First-principles data

PET-MAD-S 1.6 (machine-learned potential) gives Al1 Cu1 Ti2 in P4/mmm a compression modulus of 118 GPa.
LDA predicts that Cl6 Ni1 Ti1 in R3 has a magnetic moment per atom of 0.25 μB per atom.
LDA predicts that a neutral Si-on-Ge antisite in WMoGeSi3 in P4mm (24-atom cell, from the pure elements) has a defect formation energy of -0.58 eV.
r2SCAN gives a neutral vacant N site (VN) (site 2 of 3) in N5 Nb4 Ta1 in P-6m2 (vs. pure elements, 40 atoms/cell) a defect formation energy of 4.85 eV.
PBE predicts that a neutral interstitial Li atom (Li$_{i}$) in beta-tin nitride (periodic cell with 28 atoms) (remark: doubtful) has a total magnetic moment per cell of 0.005 Bohr magnetons and a highest spin moment of any atom of 0.000 Bohr magnetons.
PBEsol gives a Si atom occupying a B lattice site (SiB) in a sheet of boron nitride (site fraction 1/16) an electron affinity (EA) of 2.99 eV.
r2SCAN predicts that TaNbO5 in P1 has an energy relative to the composition-weighted average of Ta$_2$O$_5$ and Nb$_2$O$_5$ in their Cm forms of 4.711 meV per atom.
PET-OMat-S (machine-learned potential) predicts that the (001) surface of BiS2 in C2/m (22.0 Å film) has a surface energy of 0.10 J/m^2.
r2SCAN predicts that indium arsenide in Pa-3 has a heat of formation of -0.27 eV atom⁻¹. In the lab, InAs (F-43m) shows a formation enthalpy of -58.6 kJ/mol (298 K).
PBE predicts that a neutral vacant O site (VO) (site 3 of 8) in Cd1 Mg1 O4 Zn2 in P3m1 (periodic cell with 48 atoms) has a total magnetic moment per cell of 0.000 Bohr magnetons and a highest spin moment of any atom of 0.000 Bohr magnetons.
PBEsol gives Pb2 S1 Te1 in R-3m a volume of 29.3 Å³ per atom.
PBE+D3(BJ) predicts that Hg1 Se2 Zn1 in P3m1 (remark: doubtful: it includes the strain energy of another functional's geometry) has a heat of formation of -0.37 eV atom⁻¹.
rSCAN gives a P atom occupying a C lattice site (PC) (next to 4 Mo and 2 W) in C2 Mo1 W1 in Pmm2 (25% P doping) a density of states within about 0.4 eV of the Fermi energy of 0.201 states/eV per atom.
LDA predicts that a 2D sheet of Ge2 S1 Se1 in P2$_1$/m (1L nanosheet) has an ionisation energy of 4.86 eV. As measured, Ge2 S1 Se1 (alloy, Pnma) has an ionisation energy of 5.6 eV (XPS).
PBE+D3(BJ) predicts that Nb1 S2 Se2 W1 in Cm has a volume of 18.9 Å³ per atom.
PET-OMat-S+D3(BJ) (machine-learned potential) predicts that a neutral Ga-on-Cd antisite (GaCd) in defect chalcopyrite cadmium gallium selenide (biaxially strained by +3% in the (001) plane, supercell of 35 atoms, pure-element chemical potentials) has a defect formation energy of 0.46 eV.
PBEsol gives a neutral vacant B site (VB) in Al1 B4 Mg1 in Immm (periodic cell with 24 atoms) a density of states within about 0.4 eV of the Fermi energy of 0.158 states/eV per atom.
PBE0@PBE gives the (100) surface of barium zirconate in I4/mcm (6.0 Å slab) a calculated band-gap energy of 5.56 eV. Experimentally, bulk BaZrO3 (Pm-3m) has a band gap of 5.02 eV (powder, diffuse reflectance).
PBE0@PBE gives the (101) surface of tetragonal thallium monoselenide (5.4 Å slab) an electron affinity (EA) of 3.96 eV.
PBE gives a neutral vacant Mg site (VMg) (8-fold site) in Cd1 Li4 Mg3 in R-3m (periodic cell with 32 atoms) a density of states within about 0.4 eV of the Fermi energy of 0.354 states/eV per atom.
PBE+U gives TiO2-II in Pbcn a volume of 10.7 Å³ per atom. In the lab, TiO2 (P42/mnm) shows a volume of 10.41 Å³/atom (diffraction).
PBE gives Ga4 Nb3 Ta3 in Amm2 a unit cell dimension a of 3.515 Å, a lattice parameter b of 9.798 Å and a lattice constant c of 9.788 Å.
r2SCAN predicts that Au1 Mg5 in R32 has a unit cell dimension a of 5.304 Å and a lattice constant c of 14.67 Å.
PBE predicts that the (0001) surface of hexagonal gadolinium oxide (11.7 Å slab) has a magnetic moment per atom of 2.80 μB per atom.